At the DFT-PBEsol level, Fe4LiNa3S8 in P1 (remark: doubtful: it includes the strain energy of another functional's geometry) shows a heat of formation of -0.67 eV atom⁻¹.
According to PBE+D3(BJ), rocksalt copper iodide has a heat of formation of -0.14 eV atom⁻¹. In the lab, CuI (marshite, F-43m) shows a formation enthalpy of -67.8 kJ/mol, or -0.351 eV/atom (298 K).
At the DFT-PBEsol level, HfZr4NbN6 in Cm shows a heat of formation of -1.85 eV atom⁻¹.
According to PET-MAD-S 1.6 (machine-learned potential), AlIn7P8 in P-6m2 (remark: doubtful: it includes the strain energy of another functional's geometry) has a heat of formation of 0.14 eV atom⁻¹.
At the MACE-MPA-0 (machine-learned potential) level, ClIn3O4 in P4/mmm shows a heat of formation of -1.36 eV atom⁻¹.
At the rSCAN level, In2O2Te in I4/mmm (remark: doubtful: it includes the strain energy of another functional's geometry) shows a heat of formation of -1.06 eV atom⁻¹.
According to DFT-PBEsol, KTO (KTaO3) in Pm-3m (started as R3c) has a heat of formation of -2.72 eV atom⁻¹. Experiment gives it a formation enthalpy of -1408 kJ/mol (perovskite, powder, calorimetry).
According to DFT-r2SCAN, SbTe in P-3m1 (remark: doubtful: it includes the strain energy of another functional's geometry) has a heat of formation of -0.09 eV atom⁻¹.